crystal, symmetry, case, method, remark, result, measured
ordered In0.5Al0.5P0.5As0.5, P3m1, +1% isotropic strain within the (0001) plane, GFN1-xTB (tight binding), without LO-TO splitting, highest Γ-point phonon frequency 405 1/cm, -
YSc2InN4, R3m, -2.4% isotropic strain within the (0001) plane, r2SCAN, -, calculated electronic band gap 0.93 eV, -
MnFe2Ni9, Cmmm, external pressure of 3 GPa, PBEsol, -, magnetization M 1.20 Bohr magnetons per atom, -
silicon carbide, P3m1, -, GW (G0W0 from PBE), -, calculated electronic band gap 2.59 eV, "SiC (6H, P63mc): band gap 3.0 eV (UV-Vis-NIR transmission)"
Ti3PtSi4, Pm, "+2% biaxial strain parallel to (001), zero out-of-plane strain", PET-OMAD-S (machine-learned potential), -, E_strain 12.21 meV per atom; half-trace of the in-plane stress tensor (compression negative) 6.375 GPa, -
Na2CuO2, Immm, -, optB88-vdW, -, density of states within about 0.2 eV of the Fermi energy 0.173 states/eV per atom; spin polarization near the Fermi level -4.16 %; maximum site-projected spin moment 0.487 μB, -
W3Ru, P2/m, -, revTPSS, -, cell volume per atom 15.3 Å³/atom, -
MoSiC2, P3m1, +1.5% biaxial strain in the (0001) plane, revTPSS, -, calculated electronic band gap 0.00 eV, -
Na3V6N11, P4bm, -, r²SCAN+D3(BJ), -, cell volume per atom 13.6 Å³/atom, -
Ge2N2O, Cmc21, -, PBEsol, -, a 9.340 Å; lattice constant b 5.783 Å; c-axis lattice parameter 5.127 Å; mass density 4.540 g/cc; average nearest-neighbor distance 1.790 Å, "a = 9.312, b = 5.755, c = 5.105 Å (diffraction, on the paper's own axes)"
TiSiO4, F-43m, -, r2SCAN, -, cell volume per atom 20.5 Å³/atom, -
Bi3Sb3Se2STe6, -, "two-dimensional (2D) nanosheet, uniaxial strain of +3% in the sheet plane, transverse to the shortest primitive vector", PET-OMAD-S (machine-learned potential), -, "E_strain 3.093 meV per atom; in-plane uniaxial stress (+ tensile, − compressive) 1.075 N/m", -
FePt2Ni, P4/mmm, -, revPBE, doubtful, average Fermi velocity 3.361 10⁵ m/s, -
GaAl6N7, R3m, -3% isotropic strain within the (0001) plane, PBEsol, -, a 3.014 Å; c-axis lattice parameter 53.91 Å; mass density 3.871 g/cc; average nearest-neighbor distance 1.866 Å; minimum first-shell distance around Ga 1.892 Å; maximum first-shell bond length around gallium 1.940 Å, -
PbCdBr4, -, "sheet, +0.5% biaxial strain in its plane", HSE06, -, electron affinity (EA) 3.34 eV, -
NaInS2, R-3m, +1% isotropic strain within the (0001) plane, PBEsol, -, E_strain 1.600 meV per atom; half-trace of the in-plane stress tensor (compression negative) 1.219 GPa, -
manganese telluride, P6_3/mmc, +1% isotropic strain within the (11-20) plane, LDA, -, cell volume per atom 21.8 Å³/atom, unstrained MnTe (Fm-3m): volume 26.73 Å³/atom (diffraction)
CsKTeCl6, F-43m, +1.5% biaxial strain in the (111) plane, PET-MAD-S 1.6 (machine-learned potential), -, cell volume per atom 31.6 Å³/atom, -
ZrV2N3, P-3m1, -, PBE, -, formation energy -1.16 eV per atom, -
Pt2Au2CdGe, P-6m2, external pressure of 1.5 GPa, PBE, -, calculated electronic band gap 0.00 eV, -
Ca3ZnF8, Cmmm, -, PBE, -, cell volume per atom 13.2 Å³/atom, -
ZrWO5, Pmn2_1, -, PBE, -, electron effective mass m* 0.79 m_e, -
cadmium zirconate, R3c, "ε_[1-100] = +1.5%, uniaxial", PBEsol, -, a 5.603 Å; c-axis lattice parameter 14.40 Å; mass density 6.470 g/cc; average nearest-neighbor distance 2.089 Å; minimum first-shell distance around Cd 2.220 Å; maximum first-shell bond length around cadmium 2.524 Å, -
SnTiS4, P-3m1, -, PET-OMAD-S+D3(BJ) (machine-learned potential), -, formation energy -1.00 eV per atom, -
CdCl2-type cobalt chloride, R-3m, -, vdW-DF-C09, without LO-TO splitting, highest Γ-point phonon frequency 273 1/cm, -
Ge2Si, P3m1, -, HSE06, -, calculated lowest direct bandgap 0.605 eV, -
ordered Cd0.5Hg0.5Te, P3m1, "P3m1-type order, 25% pairs of dissimilar atoms", PET-MAD-S 1.6 (machine-learned potential), -, formation energy -0.39 eV per atom, -
CdCoO3, P4/mmm, -, PBEsol, -, density of states within about 0.2 eV of the Fermi energy 0.580 states/eV per atom; spin polarization near the Fermi level -71.97 %; maximum site-projected spin moment 1.658 μB, -
Re2S3Se, P3m1, -, MACE-MPA-0 (machine-learned potential), doubtful: it includes the strain energy of another functional's geometry, formation energy -0.24 eV per atom, -
Sr3GeSe4, Pm-3m, -, revPBE, -, orientationally averaged effective hole mass (harmonic average) 0.181 m_e; G_VRH 24.95 GPa; VRH Young's modulus 61.90 GPa; c11 89.32 GPa; c12 14.94 GPa, -
TaNb2Co3, P4/mmm, AFM stacking of FM (100) layers, PBEsol, -, cell volume per atom 13.6 Å³/atom, -
Al3As2P, P3m1, -, r2SCAN, -, θD^el 448.0 K, -